## potassium tin iodide KSn₂I₅ [I4/mcm, no. 140]
GGA-PBE results
computed smallest direct gap: 1.625 eV

## Ti₄CN [P2/c, no. 13]
DFT-LDA results
density of states within about 0.4 eV of the Fermi level: 0.584 states/eV per atom

## Ga5AlP6 [C222], +1.2% biaxial strain in the (001) plane
PET-OMAD-S (machine-learned potential) results
volume: 20.4 Å³/atom

## ordered Sn₀.₂Si₀.₈C [Imm2, no. 44]
DFT-LDA results
remark: doubtful: it includes the strain energy of another functional's geometry
formation energy: 0.00 eV/atom

## ordered CGe₂.₅Si₂.₅ [Pm, no. 6]
r²SCAN+rVV10 results
remark: doubtful: it includes the strain energy of another functional's geometry
formation energy: 0.37 eV/atom

## calcium metatantalate [P4₂/mnm, no. 136]
GGA-PBEsol results
remark: doubtful
mean electron effective mass: 2.34 m_e

## CoF2 [P42/mnm], -1.2% biaxial strain in the (001) plane
GGA-PBE results
largest spin moment on one atom: 2.588 μB
energy relative to the unstrained cell: 1.942 meV/atom
mean in-plane stress, positive in tension: -1.688 GPa
observed: unstrained CoF2 (rutile, P42/mnm): ordered moment 2.57 μB (powder, for Co, neutron diffraction)

## PbMgSSe [R3m, no. 160]
PET-OMat-S (machine-learned potential) results
lowest optical phonon at the zone centre (negative if imaginary): 35.23 cm⁻¹

## L21 Ni₂MnSn
GGA-PBE results
net magnetic moment: 1.02 μB/atom
observed: saturation moment per atom 1.002 μB (low-temperature magnetization)

## CrAlO2Cl2 [Pmm2]
rev-vdW-DF2 results
remark: doubtful
mean electron effective mass: 1.88 m_e

## ordered NiGe₀.₂₅Si₀.₇₅ [P2₁, no. 4], -1.5% biaxial strain in the (001) plane
SCAN results
density of states within about 0.4 eV of the Fermi level: 0.259 states/eV per atom

## ordered In₀.₅Ga₁.₅O₃ [Cm, no. 8], +1% biaxial strain in the (001) plane
GGA-PBE results
lattice constant a: 12.93 Å
lattice constant b: 3.209 Å
lattice constant c: 5.978 Å
density: 5.770 g/cm³
mean distance to the nearest neighbour: 1.914 Å
shortest distance from Ga to its first shell of neighbours: 1.844 Å

## Tl2SbBi [P-4m2]
MS2 results
density of states within about 0.2 eV of the Fermi level: 0.154 states/eV per atom
mean Fermi velocity: 5.673 10⁵ m/s

## beta-disodium disulfide, +1% biaxial strain in the (0001) plane, other dimensions held
GGA-PBEsol results
remark: doubtful
mean electronic relative permittivity: 4.278
long-wavelength refractive index (mean over directions): 2.068

## YTaO4 [P-4m2]
PBE0@PBE results
computed band gap: 5.06 eV
observed: YTaO4 (phase not stated): optical gap 5.0 eV (luminescence excitation spectrum)

## ordered LiTa₀.₅Nb₀.₅O₃ [Fm-3m, no. 225]
HSE06@PBE results
computed smallest direct gap: 3.783 eV